HSE06 hybrid DFT gives tetragonal germanium (Ge) (P43212, tetragonal) a theoretical lowest direct bandgap of 0.772 eV.
DFT (PBE) gives the (010) surface of YInB2N4 (Cm) (5.8 Å film) a theoretical lowest direct bandgap of 0.842 eV.
DFT-LDA gives a (010) slab of monoclinic Al1 As2 Ga1 (Cm, monoclinic) (slab thickness = 8.0 Å) a theoretical lowest direct bandgap of 1.447 eV.
PBE0@PBE gives a (111) slab of vacancy-ordered double perovskite rubidium hexachlorostannate (Fm-3m, cubic) (slab thickness = 5.8 Å) a theoretical lowest direct bandgap of 5.063 eV. In the lab, bulk Rb2SnCl6 (Fm-3m) shows an optical gap of 4.42 eV (powder, diffuse reflectance).
HSEsol gives rhombohedral Mo1 S1 Te1 (R3m, rhombohedral) a theoretical lowest direct bandgap of 1.993 eV.
PBE0@PBE predicts that rhombohedral Al2 S1 Se1 (R3m, rhombohedral) has a theoretical lowest direct bandgap of 3.939 eV.
HSE06+D4 gives a (010) slab of monoclinic Al2 As1 P1 (Cm, monoclinic) (slab thickness = 9.9 Å) a theoretical lowest direct bandgap of 1.822 eV.
HSE06@PBE gives a (010) slab of orthorhombic Mg1 O2 Zn1 (Pmc21, orthorhombic) (slab thickness = 16.8 Å) a theoretical lowest direct bandgap of 3.443 eV. Measurements on Mg1 O2 Zn1 (alloy, P63mc) find a band gap of 4.5 eV (film).
HSE06@PBE gives a (11-20) slab of trigonal Al3 As1 P2 (P3m1, trigonal) (slab thickness = 9.8 Å) a theoretical lowest direct bandgap of 1.738 eV.
HSE06 hybrid DFT gives Cs2NaScF6 (Fm-3m) a theoretical lowest direct bandgap of 9.615 eV.
HSE06 hybrid DFT predicts that BiSbSe3 (R3m) (remark: doubtful: the step to a band edge, which was taken from another method's bands, may not hold here) has a theoretical lowest direct bandgap of 0.215 eV.
HSE06@PBE gives the (110) surface of SnS2 (I-42d) (11.7 Å film) a theoretical lowest direct bandgap of 2.643 eV. In the lab, bulk SnS2 (CdI2 type (C6), P-3m1) shows a smallest direct gap of 2.88 eV (direct transition, optical absorption).
DFT (PBE) predicts that a (100) slab of tetragonal O4 Ru1 W1 (P-421m, tetragonal) (slab thickness = 4.8 Å) has a theoretical lowest direct bandgap of 0.174 eV.
PBE0@PBE gives Hf3ZrS4Se4 (P3m1) a theoretical lowest direct bandgap of 2.121 eV.
HSE06@PBE predicts that a sheet of triclinic Br2 Nb1 S2 (P-1, triclinic) (number of layers: 1) has a theoretical lowest direct bandgap of 2.577 eV.
DFT (PBEsol) gives a (110) slab of zinc-blende indium nitride (slab thickness = 14.1 Å) a theoretical lowest direct bandgap of 0.317 eV. In experiments on bulk InN (zincblende, F-43m), the band gap is 0.61 eV (direct).
PBE0@PBE gives tetragonal Ge1 O4 Si1 (P-421m, tetragonal) a theoretical lowest direct bandgap of 6.044 eV.
HSE06@PBE predicts that trigonal Al1 In1 Sb2 (P3m1, trigonal) has a theoretical lowest direct bandgap of 0.989 eV.
WC gives the (001) surface of Li4PH (I41/a) (9.0 Å film) a theoretical lowest direct bandgap of 1.650 eV.
HSE06@PBE gives a (11-20) slab of trigonal lithium aluminum disulfide (LiAlS2) (P3m1, trigonal) (slab thickness = 5.6 Å) a theoretical lowest direct bandgap of 4.087 eV.
HSE06@PBE gives a (10-10) slab of trigonal Ba1 Ca2 F6 (P-3m1, trigonal) (slab thickness = 3.5 Å) a theoretical lowest direct bandgap of 7.934 eV.
HSE06@PBE predicts that a (110) slab of zinc-blende cadmium telluride (F-43m, cubic) (slab thickness = 4.7 Å) has a theoretical lowest direct bandgap of 2.610 eV. Experiment gives bulk CdTe (F-43m) a band gap of 1.45 eV (298 K).
revPBE+D3 predicts that a (100) slab of tetragonal As2 Ga1 In2 P1 (I-4m2, tetragonal) (slab thickness = 8.4 Å) has a theoretical lowest direct bandgap of 0.972 eV.
PBE+D3 gives InAl4P5 (R3m) a theoretical lowest direct bandgap of 2.018 eV.